DFT results

According to SevenNet-0 (machine-learned potential), MoGeSi (#107) (remark: without LO-TO splitting) has a highest Γ-point phonon frequency of 295 cm-1.

At the HSE06@PBE level, Sr2ZnN2 (#139) shows a calculated minimum vertical band gap of 1.764 eV.

At the DFT-PBEsol level, CdZnS2 (#6) shows a directional harmonic mean hole mass ⟨1/m_h*⟩⁻¹ of 0.353 m₀.

According to RPBE, Sr2PbO4 (Pbam) (remark: doubtful) has a directional harmonic mean hole mass ⟨1/m_h*⟩⁻¹ of 3.144 m₀.

According to WC, GdRu3 (#221) has a calculated band-gap energy of 0.0 eV.

At the TPSS level, BiSbS3 (#12) shows a conduction-band effective mass of 0.21 m₀.

At the DFT-r2SCAN level, rutile germanium dioxide (#136) (+1.5% biaxial strain in the (001) plane) shows a volume of 10 A^3/atom. As measured, unstrained GeO2 (P42/mnm) has a volume of 9.26 Å³/atom (diffraction).

According to rev-vdW-DF2, Si4C3Ge (#156) has a volume of 13 A^3/atom.